Computed values

At the PBEsol+DMFT level, CdCo2P2 [I4/mmm, #139] (ε_biax = -0.75% in the (100) plane) shows a calculated E_g of 0.00 eV.
At the HSE06 hybrid DFT level, Mo2Si [P-3m1] shows a calculated E_g of 0.00 eV.
According to TASK, Ga2AlBP4 [R3m, #160] (lattice parameters set to Ga2AlBAs4 values) has a calculated E_g of 1.16 eV.
According to HSE06 hybrid DFT, Ga3AlP3N [Pm, #6] has a calculated E_g of 0.75 eV.
According to HSE06 hybrid DFT, Ti2RhPtGe2 [P-6m2, #187] has a calculated E_g of 0.00 eV.
According to DFT (PBEsol), calcium metaniobate [C2/m, #12] has a calculated E_g of 3.67 eV.
At the HSE06 hybrid DFT level, ZrTaIr6 [P4/mmm, #123] shows a calculated E_g of 0.00 eV.
At the HSE06 hybrid DFT level, CsVOBrCl3 [P1] (-1% biaxial strain in the (100) plane) shows a calculated E_g of 2.15 eV.
At the rVV10 level, ordered InSeBr0.5I0.5 [Cm, #8] (remark: doubtful: it relaxed to a cell whose proportions differ from the given one's by over 8%) shows a calculated E_g of 0.82 eV.
Measurements on LiCuS (phase not stated) find an optical gap of 2.0 eV (assuming indirect transition, sputtered film, optical transmission and reflection). At the DFT (PBEsol) level, LiCuS [P63/mmc, #194] shows a calculated E_g of 0.93 eV.
According to optB86b-vdW, In5Ga2Sb5As2 [R3m, #160] (at 3 GPa) has a calculated E_g of 0.00 eV.
In experiments on unstrained ZnSnP2 (I-42d), the band gap is 1.45 eV (298 K). According to MS2, zinc tin diphosphide [P-4m2, #115] (ε_biax = -1% in the (001) plane) has a calculated E_g of 1.00 eV.
At the HSE06 hybrid DFT level, FrLi3S2 [P-3m1, #164] ((10-10)-plane biaxial strain: +2%, cell clamped out of plane) shows a calculated E_g of 3.47 eV.
As measured, unstrained FeS (hexagonal troilite, P-62c) has a band gap of 0.04 eV. According to r2SCAN-L, FeS [P4/nmm] (-2% uniaxial strain along [100]) has a calculated E_g of 0.00 eV.
According to v2-sregTM, Y2AlInBr8 [P-1] (on the lattice of Y2AlInI8) has a calculated E_g of 2.29 eV.
According to HSE06 hybrid DFT, AgAu2Cu2 [C2/m, #12] has a calculated E_g of 0.00 eV.
According to PBEsol+DMFT, Fe2InB2 [Cmmm] (remark: not the ground state) has a calculated E_g of 0.00 eV.
According to HSE06 hybrid DFT, Hf3VSi4 [Pmmm, #47] (lattice parameters set to Ti3VSi4 values) has a calculated E_g of 0.00 eV.
At the DD-RSH-CAM level, Li2MgBr3Cl [Amm2, #38] shows a calculated E_g of 7.46 eV.
Measurements on unstrained Ca2SnO4 (Pbam) find a band gap of 5.05 eV. According to HISS, dicalcium stannate [Pbam, #55] (ε_biax = -3% in the (001) plane) has a calculated E_g of 5.48 eV.
When BiInS3 (Pnma) is measured, the band gap is 1.3 eV (film, 500 nm, optical absorption). At the PBE0 level, BiInS3 [P21/m] shows a calculated E_g of 2.64 eV.
In the lab, unstrained MgWO4 (wolframite, P2/c) shows a band gap of 4.06 eV (direct, optical absorption). According to DFT (PBEsol), huanzalaite (magnesium tungsten oxide) (ε_biax = +1% in the (001) plane) has a calculated E_g of 3.36 eV.
At the B1WC level, defect chalcopyrite zinc gallium sulfide shows a calculated E_g of 3.44 eV.
At the GW (G0W0@HSE06) level, LaPbSbO6 [P312, #149] (at 5 GPa) shows a calculated E_g of 4.54 eV.
According to HSE06 hybrid DFT, TiSi3C4 [Amm2, #38] (under uniaxial strain of +1.5% in the [010] direction) has a calculated E_g of 2.37 eV.
At the TM level, Hf4GaPC2 [P-6m2, #187] shows a calculated E_g of 0.00 eV.
At the HSEsol+SOC level, ordered In0.625Al0.375Sb [R3m, #160] shows a calculated E_g of 0.66 eV.
At the r2SCANh level, CsCd2GaSe4 [I-42m, #121] (remark: doubtful: a reported test of magnetic order or of stability may not show what is said of it) shows a calculated E_g of 1.12 eV.
According to PBEsol+SOC, Sr2PtCo3 [R-3m, #166] has a calculated E_g of 0.00 eV.
According to HSE06 hybrid DFT, CaZrP2O8 [P-3m1, #164] has a calculated E_g of 5.30 eV.
According to DFT (PBEsol), calcium pernitride [I4/mmm, #139] (lattice parameters set to SrN2 values) has a calculated E_g of 0.00 eV.
At the r2SCAN0 level, AgCuAl2O4 [P-6m2, #187] (ε_biax = +0.5% in the (0001) plane) shows a calculated E_g of 3.35 eV.